compound, space group, system, functional, volume [Å³/atom], measured
Pb2BiTaO6, Pmm2, -, PET-OMat-S (machine-learned potential), 17.6, -
orthorhombic FePd6Ni2, Fmmm, ε_biax = +2.4% in the (001) plane, PBEsol, 13.6, -
KNbO3, Amm2, -, r2SCAN, 13.0, volume 12.94 Å³/atom (diffraction)
orthorhombic Ga2Sn4BiAs, Aem2, -, r2SCAN, 31.5, -